Simulation summary

At the GFN1-xTB (tight binding) level, V3MoC4 (P4/mmm) shows a bulk modulus of 234 GPa.
According to r2SCAN meta-GGA, Y2Zn2Cu (C2/m) (on the lattice of La2Zn2Cu) has a bulk modulus of 38 GPa.
According to EAM (force field), FeCoNi (#62) has a bulk modulus of 153 GPa. Measurements on FeCoNi (alloy, Fm-3m) find a bulk modulus of 177 GPa (from single-crystal sound velocities).
At the PET-OMat-S (machine-learned potential) level, Ru<sub>5</sub>Ni<sub>2</sub>Sn<sub>4</sub> (#156) shows a bulk modulus of 170 GPa.
At the PET-MAD-S 1.6 (machine-learned potential) level, Sc3As2Te (P-3m1) shows a bulk modulus of 76 GPa.
At the HSE06 hybrid DFT level, Sc<sub>3</sub>HfZn<sub>4</sub> (#123) shows a bulk modulus of 87 GPa.
According to r2SCAN meta-GGA, Sr3MgO (Pm-3m) has a bulk modulus of 34 GPa.
At the EAM (force field) level, Ta7Cu6 (R-3m) shows a bulk modulus of 133 GPa.
At the DFT (PBEsol) level, Fe4Ir2GaSn (P-4m2) shows a bulk modulus of 210 GPa.
According to GFN1-xTB (tight binding), hcp Sn has a bulk modulus of 185 GPa. In the lab, Sn (β, I41/amd) shows a bulk modulus of 58.2 GPa (293 K).
At the PET-OMat-S (machine-learned potential) level, YPdSn<sub>2</sub> (#129) shows a bulk modulus of 62 GPa.
At the DFT (PBEsol) level, Rh<sub>6</sub>Pt (#12) shows a bulk modulus of 296 GPa.